Computed values

Formula  Symmetry  Case  Method  Remark  Result  expt.
delta-AuSn  P63/mmc  +1% biaxial strain in the (11-20) plane  PBEsol  -  volume 23 Å^3/atom  unstrained AuSn (P63/mmc): volume 22.35 Å³/atom (diffraction)
NbIr3  Pm-3m  -  PET-OMAD-S (machine-learned potential)  -  formation enthalpy -0.6 eV/atom  -
GaAl3N4  I-42m  -  AM05  doubtful  harmonic mean of the directional hole effective masses 0.620 mₑ  -
D019 InTi₃  -  -  r2SCAN+SOC  doubtful  D(E) averaged from about 0.2 eV below to about 0.2 eV above E_F 0.762 states/eV per atom  -
zinc-blende indium phosphide  F4̄3m  uniaxial strain ε = +1% along [111]  PBEsol  -  v_L (polycrystal) 4.776 km s⁻¹; transverse acoustic velocity v_T in polycrystalline form 2.606 km s⁻¹; elastic-constant Debye temperature T_D 294.1 K  unstrained InP (F-43m): longitudinal speed of sound 5.16 km/s, transverse speed of sound 3.08 km/s; unstrained InP (zincblende, F-43m): Debye temperature 321 K (0 K)
tetragonal Si₅Sn  I4̄m2  -  LDA  doubtful: the gap is so narrow that the bands may be inverted  harmonic mean of the directional hole effective masses 0.195 mₑ  -
zinc-blende gallium phosphide  -  -  HSE06@PBE  -  calculated band-gap energy 2.2 eV  band gap 2.34 eV (zinc blende, 10 K)
tetragonal K₄Li₄STe₃  I4mm  -  PBEsol  -  electron effective mass m* 0.27 mₑ  -